As measured, HfN (Fm-3m) has a Debye temperature of 421 K (B1, calorimetric, computed per mole of metal atoms, not per mole of all atoms, low-temperature specific heat). At the r²SCAN0 level, rock-salt HfN (Fm-3m) shows a Debye temp. of 520 K.

Experimentally, AlNb2C (P63/mmc) has a shear modulus of 117 GPa (polycrystal, ultrasonic speeds of sound), a Young's modulus of 286 GPa (polycrystal, ultrasonic speeds of sound) and a Poisson's ratio of 0.21 (polycrystal, ultrasonic speeds of sound). According to revPBE, AlNb₂C MAX phase has a polycrystalline shear modulus G of 113 GPa, a Young's modulus (isotropic average) of 278 GPa, a Poisson's ratio (polycrystalline average) of 0.226, a single-crystal elastic constant C11 of 306 GPa, a single-crystal elastic constant C12 of 87.2 GPa and a single-crystal elastic constant C13 of 112 GPa.

As measured, RhSb3 (Im-3) has a bulk modulus of 95 GPa (skutterudite). At the PET-OMat, Reuss's bound at 300 K, on a structure that the potential relaxed and DFT didn't level, skutterudite RhSb₃ shows a B0 of 87 GPa.

When FeGe (P6/mmm) is measured, a = 5.003 Å (hexagonal, X-ray diffraction). At the r²SCAN+rVV10 level, B35 FeGe shows a cell length a of 4.967 Å and a c of 4.071 Å.

Experimentally, Hf3Si2 (P4/mbm) has a = 7 Å (U3Si2 type). At the PBE+D3 level, Hf₃Si₂ (hafnium silicide) (P4/mbm, #127) shows a cell length a of 6.976 Å and a c of 3.613 Å.

In the lab, SrCl2 (Fm-3m) shows a zone-centre LO phonon of 228 cm⁻¹ (fluorite, single crystal, infrared). According to DFT-PBEsol, fluorite-type SrCl2 (Fm-3m) has a NAC-corrected ω_max at Γ of 226 cm-1 and a LO(Γ) frequency of 226 cm-1.

At the r²SCANh level, spinel Ga₂ZnO₄ (Fd-3m, #227) shows a single-crystal elastic constant C33 of 281 GPa, a single-crystal elastic constant C44 of 123 GPa and a single-crystal elastic constant C66 of 123 GPa.

In the lab, Cs2Hg6S7 (P42nm) shows a = 13.958, c = 4.159 Å (tetragonal). At the PBE0 level, Cs₂Hg₆S₇ (cesium mercury sulfide) (P4₂nm, #102) shows a cell length a of 14.180 Å and a c of 4.211 Å.

Measurements on Os4LaSb12 (Im-3) find a = 9.309 Å (filled skutterudite, powder X-ray diffraction). At the BEEF-vdW level, skutterudite Os₄LaSb₁₂ shows a cell length a of 9.479 Å.

Experiment gives Cr2CdS4 (Fd-3m) an ordered moment of 3 μB (normal cubic spinel, single crystal, for Cr, 2 K, SQUID magnetometry). At the revPBE+D3 level, spinel Cr₂CdS₄ (Fd-3m, #227) (remark: D3 may have made this false) shows a Cr spin moment of 2.69 Bohr magnetons.

According to HSE06+D3, CuLaOTe (P4/nmm, #129) has a ΔEf of -2.12 eV/atom.

Measurements on CsCdAuS2 (orthorhombic) find a band gap of 3.06 eV. At the r²SCAN0 level, CsCdAuS₂ (cesium cadmium gold sulfide) (Cmme, #67) (on the r2SCAN+rVV10 structure) shows a computed band gap Eg of 4.01 eV.

According to DFT-PBEsol, brucite (MgO₂H₂) has a NAC-corrected ω_max at Γ of 3701 cm-1.

At the optB86b-vdW level, EuLi₂GeS₄ (I-42m, #121) shows a Eu spin moment of 6.79 Bohr magnetons.

According to vdW-DF-cx, double perovskite WNiBa₂O₆ has a longitudinal sound speed cl of 5.57 km/s, a transverse sound velocity of 3.10 km/s and a Debye temp. of 436 K.

As measured, GaSb (F-43m) has a longitudinal speed of sound of 4.3 km/s, a transverse speed of sound of 2.52 km/s and a Debye temperature of 266 K (referred to 0 K). According to DFT (LDA), zinc-blende GaSb has a longitudinal sound speed cl of 4.17 km/s, a transverse sound velocity of 2.41 km/s and a Debye temp. of 261 K.